Calculated properties

According to r2SCAN+U+rVV10, CuMgP<sub>2</sub>O<sub>7</sub> (space group #2) has an enthalpy of formation of -2.4 eV per atom. At the r2SCAN meta-GGA level, the orthorhombic perovskite YGaO<sub>3</sub> (100) surface shows an ionization potential (IP) of 6.5 eV. At the DFT (PBEsol) level, Sc5N4 (space group C2/m) shows a magnetic moment of 0.0 μ_B/atom. According to r2SCAN meta-GGA, the rock-salt ZrS (100) surface has a workfunction of 3.2 eV. At the HSE06 hybrid DFT level, Al<sub>2</sub>Si<sub>2</sub>O<sub>5</sub>(OH)<sub>4</sub> (space group #9) shows a computed band gap E<sub>g</sub> of 7.1 eV. At the r2SCAN+rVV10 level, ZrSI (space group #63) shows a magnetic moment of 0.0 μ_B/atom. At the HSE06 hybrid DFT level, Cu2HgGeTe2S2 (space group Fmm2) shows a computed E<sub>g</sub>^dir of 0.55 eV and a computed fundamental gap including spin–orbit effects of 0.37 eV. At the r2SCAN meta-GGA level, BaPdAl4 (space group Pmma) shows a shear modulus of 37 GPa and a Young's modulus of 91 GPa. At the r2SCAN's bands with HSE06's correction to the gap (with spin-orbit coupling) level, MgSn<sub>2</sub>O<sub>5</sub> (space group #63) (temperature: 300, carriers: electrons, doping: 19) shows a computed fundamental gap including spin–orbit effects of 3.61 eV. According to a fit to the RPA's screening (on r2SCAN's bands), AgHg<sub>2</sub>GaTe<sub>4</sub> (space group #121) has a range-separation parameter μ of 1.13 Å⁻¹. At the RPBE level, the delta-Pd<sub>2</sub>Al<sub>3</sub> (01-11) surface shows an energy of hydrogen adsorption with the revised Perdew–Burke–Ernzerhof (RPBE) functional of 0.109 eV, a CO adsorption energy using the revised PBE functional of Hammer, Hansen and Nørskov of -0.52 eV and a RPBE adsorption energy difference ΔE_H − ΔE_CO of 0.63 eV. At the DFT (PBEsol) level, LaZn<sub>3</sub>Ge (space group #63) shows an average surface energy γ<sub>avg</sub> of the Wulff particle of 1.15 J/m², a dominant facet family's share of the equilibrium crystal shape (ECS) area of 35 %, a flatness of the minimum-surface-energy crystal shape of 1.09, a crystal elongation from the Wulff construction of 1.02, a sphericity of the equilibrium crystal shape of 0.95 and a formation energy of a 5-nanometer particle of -0.325 eV per atom. At the r2SCAN meta-GGA level, the (001) surface of Cu2HgSiSe2S2 (space group C2) shows a surface energy of 0.4 J/m². According to r2SCAN+rVV10, CuPdAsSe<sub>2</sub> (space group #36) has an incompressibility of 97 GPa. At the HSE06 hybrid DFT level, Hf<sub>7</sub>SnO<sub>16</sub> (space group #1) shows a computed band gap E<sub>g</sub> of 5.2 eV. At the HSE06 hybrid DFT level, wollastonite (CaSiO<sub>3</sub>) (space group #2) shows a computed E<sub>g</sub>^dir of 6.82 eV. At the r2SCAN meta-GGA level, the (001) surface of Cu3Cd2O5 (space group Cmmm) shows an ionization potential (IP) of 4.3 eV. At the r2SCAN meta-GGA level, the point defect v<sub>Ga</sub><sup>0</sup> in LuPdGa (space group #62) shows a total magnetic moment change ΔM upon vacancy formation of 0.00 Bohr magnetons. According to r2SCANh, TiBe<sub>16</sub>Ge<sub>7</sub>Si<sub>8</sub>P<sub>32</sub> (space group #82) has a mean atomic volume of 17 Å^3/atom. According to DFT (PBEsol), alpha-ThSi<sub>2</sub> has a magnetic moment of 0.0 μ_B/atom. According to r2SCAN meta-GGA, Mn3GaAl2 (space group Cmmm) has a √⟨v_F²⟩ of 4.60 10⁵ m/s, an a-axis plasma energy ħω_p of 3.02 eV, a b-axis plasma frequency of 2.86 eV and an unscreened plasma frequency along c of 5.06 eV. According to r2SCAN+rVV10, BaCoO<sub>2</sub> (space group #152) has a mean atomic volume of 16 Å^3/atom. In the lab, BaCoO2 (P3121) shows a volume of 16.62 Å³/atom (diffraction). According to HSE06 hybrid DFT, Ca<sub>3</sub>Sc<sub>4</sub>O<sub>9</sub> (space group #146) has a computed band gap E<sub>g</sub> of 5.8 eV. According to vdW-DF3-opt2, the TaTe<sub>5</sub> (041) surface (space group #63) has a surface energy of 0.2 J/m². According to r2SCANh, MgAgAs-type ScAuSn has a magnetic moment of 0.0 μ_B/atom. At the HSE06 hybrid DFT level, SbF<sub>5</sub> (space group #15) shows a computed band gap E<sub>g</sub> of 6.0 eV. According to r2SCAN meta-GGA, Mg7In2 (space group C2/m) has an enthalpy of formation of -0.1 eV per atom. According to r2SCAN meta-GGA, RuRh (space group #51) has an incompressibility of 312 GPa. According to the study of a defect in DD-RSH-CAM (with r2SCAN's lattice and size correction), the point defect Si<sub>Nb</sub> in monoclinic fergusonite LuNbO<sub>4</sub> has a DD-RSH-CAM donor ionization energy of 4.37 eV, a defect acceptor level above the VBM (DD-RSH-CAM) of 2.09 eV and a deepest defect level from the nearest band edge (DD-RSH-CAM) of 2.09 eV. According to HSE06 hybrid DFT, BaS2 (space group C2/c) has a computed E<sub>g</sub>^dir of 2.73 eV. According to r2SCAN meta-GGA, Y5Ru2 (space group C2/c) has an incompressibility of 62 GPa. At the r2SCAN+rVV10 level, BiIn<sub>2</sub>Te<sub>3</sub> (space group #164) shows an incompressibility of 43 GPa.